At the SevenNet-0 (machine-learned potential) level, ordered Pt2Ge1.5Si1.5 (Pm) (remark: without LO-TO splitting) shows an ω_max(Γ) of 367 cm^-1.

According to r2SCAN+D3(BJ), NbMo3S8 (Pmm2) (-2.4% biaxial strain in the (010) plane) has a d_max from S to its first coordination shell of 2.431 angstrom and a lattice strain perpendicular to the (010) planes of 0.861 %.

According to SevenNet-l3i5 (machine-learned potential), ordered Al0.5In0.5GaO3 (R3) has a cell volume per atom of 10 Å^3/atom.

At the rev-vdW-DF2 level, AlBP2 (C2/m) shows a density of 2.627 g/cm^3, a nearest-neighbor distance averaged over all atoms of 2.019 angstrom, a cell parameter a of 11.90 angstrom, a lattice parameter b of 3.451 angstrom, a c-axis length of 6.220 angstrom and a lattice parameter β (conventional cell) of 99.13 deg.

At the DFT-LDA level, CaGeH4 (P-6m2) shows a density of 3.614 g/cm^3, a nearest-neighbor distance averaged over all atoms of 2.161 angstrom, a cell parameter a of 3.621 angstrom, a c-axis length of 4.725 angstrom and an average Ge-site bond length (3 nearest neighbors) of 2.091 angstrom.

According to r2SCAN meta-GGA, ZnMgSiO4 (Imma) has a cell volume per atom of 10 Å^3/atom.

At the DFT (PBEsol) level, TiSiN2O (Cc) (-1.2% biaxial strain in the (001) plane) (remark: without LO-TO splitting) shows an ω_max(Γ) of 962 cm^-1.

At the PBE+D3(BJ) level, ordered HfS1.5Se0.5 (P3m1) shows a directionally averaged hole effective mass (harmonic mean) of 0.295 m₀, a modulus of rigidity (Hill average) of 27.65 GPa, a VRH-averaged elastic modulus E of 66.88 GPa, a second-order elastic constant C11 of 137.1 GPa and a second-order elastic constant C12 of 25.49 GPa.

At the HSE06@PBE level, tribarium tungstate (Fm-3m) shows a calculated electronic band gap of 4.3 eV.

According to DFT (PBEsol), ordered Hf0.5Zr0.5O2 (P2_1/m) has a calculated electronic band gap of 4.5 eV.

At the r2SCAN meta-GGA level, LuCrO3 (Pnma) (remark: not the ground state) shows a calculated electronic band gap of 2.3 eV.

At the r2SCAN meta-GGA level, β-carborundum (remark: doubtful: it includes the strain energy of another functional's geometry) shows a formation enthalpy of -0.4 eV per atom. In the lab, it shows a formation enthalpy of -65.3 kJ/mol (β, cubic, 298 K).

According to DFT-LDA, copper germanium selenide (Cc) (remark: doubtful: it includes the strain energy of another functional's geometry) has a formation enthalpy of -0.2 eV per atom. When Cu2GeSe3 (Cc) is measured, the formation enthalpy is -0.3004 eV/atom (powder, 298 K, EMF with a solid Cu+ electrolyte).

At the DFT-LDA level, MnCoNi2 (Pmmm) (-3% uniaxial strain along [100]) shows a DOS within ~0.4 eV of EF of 1.408 states/eV per atom and a largest single-site spin moment (m_max) of 2.555 μB.

At the DFT (PBE) level, ZrSiC2 (P3m1) (+2% [1-100] uniaxial strain) (remark: doubtful) shows an average ε∞ of 15.82 and a direction-averaged n(0) of 3.977.

According to DFT (PBEsol), Mo3ZrN4 (P-3m1) (P = 6 GPa) has a cell volume per atom of 10 Å^3/atom.

According to MACE-MPA-0+D3(BJ) (machine-learned potential), 1T-hafnium(IV) selenide (P-3m1) (+3% (0001) biaxial strain, out-of-plane dimension fixed) (remark: without LO-TO splitting) has an ω_max(Γ) of 196 cm^-1.

At the DFT (PBEsol) level, Sn3Ge3N8 (R-3m) (+2.25% biaxial strain in the (0001) plane) shows a cell parameter a of 6.235 angstrom, a c-axis length of 14.98 angstrom, a density of 6.779 g/cm^3, a nearest-neighbor distance averaged over all atoms of 2.064 angstrom, a d_min(Ge–first shell) of 2.042 angstrom and a d_max from Ge to its first coordination shell of 2.089 angstrom.

According to DFT (PBEsol), ordered Na0.5Li2.5P (P3m1) (+2% (0001) biaxial strain, out-of-plane dimension fixed) has a nearest-neighbor distance averaged over all atoms of 2.539 angstrom, a d_min(Na–first shell) of 2.695 angstrom and a d_max from Na to its first coordination shell of 2.980 angstrom.

At the HSE06 hybrid DFT level, rutile germanium oxide (P4_2/mnm) shows a calculated electronic band gap of 3.1 eV. Experimentally, it has a band gap of 4.68 eV (rutile, 10 K, optical absorption).

At the DFT (PBEsol) level, HgZnPI (Pmm2) (+1% biaxial strain in the (001) plane) shows a cell volume per atom of 28 Å^3/atom.

According to DFT (PBEsol), cadmium gallium sulfide (Fd-3m) has a conduction-band effective mass of 0.11 m₀. When CdGa2S4 (I-4) is measured, the electron mass is 0.19 m_e (single crystal, in the basal plane, 10 K, analysis of measured exciton spectra).

At the PET-OMat-S+D3(BJ) (machine-learned potential) level, Al3P2As (Pmm2) shows a bulk modulus B0 of 83 GPa.

According to revPBE+D3(BJ), In3GaS4 (P3m1) (remark: doubtful: it includes the strain energy of another functional's geometry) has a formation enthalpy of -0.6 eV per atom.

At the GW (G0W0@PBE) level, scandium orthotantalate (I-4m2) shows a calculated direct gap Eg,dir of 4.496 eV.

According to optB88-vdW, NaFeAs (P4/nmm) (+1.2% biaxial strain in the (001) plane) has a cell volume per atom of 18 Å^3/atom.

At the DFT-LDA level, ordered YSc0.5In0.5N2 (Cmme) shows a conduction-band effective mass of 0.28 m₀.

At the WC level, Ga6Fe6Hf (Immm) shows a DOS within ~0.4 eV of EF of 0.562 states/eV per atom, a spin polarisation in the vicinity of the Fermi level of -29.67 % and a largest single-site spin moment (m_max) of 1.818 μB.

At the HSE06 hybrid DFT level, ordered WS0.5SeTe0.5 (P3m1) (P3m1 ordering, 5% unlike pairs) (remark: doubtful: it includes the strain energy of another functional's geometry) shows a total energy minus that of the P3m1 configuration in which 0% of pairs are unlike of 1.121 meV per atom.

According to r2SCAN meta-GGA, AlLuTa2O8 (P2) has an average Al-site bond length (8 nearest neighbors) of 2.272 angstrom.

According to PBEsol+D3(BJ), Sn2ZnCuO6 (R3) has a net magnetization of 0.1 μB per atom.

According to DFT (PBEsol), tetragonal hafnium dioxide ((001) biaxial strain, ε = -3.6%) has a cell parameter a of 3.424 angstrom, a c-axis length of 5.230 angstrom, a density of 11.40 g/cm^3, a nearest-neighbor distance averaged over all atoms of 2.020 angstrom, a d_min(O–first shell) of 2.020 angstrom and a d_max from O to its first coordination shell of 2.020 angstrom. As measured, unstrained HfO2 (phase not stated) has a density of 10.108 g/cm³ (X-ray diffraction).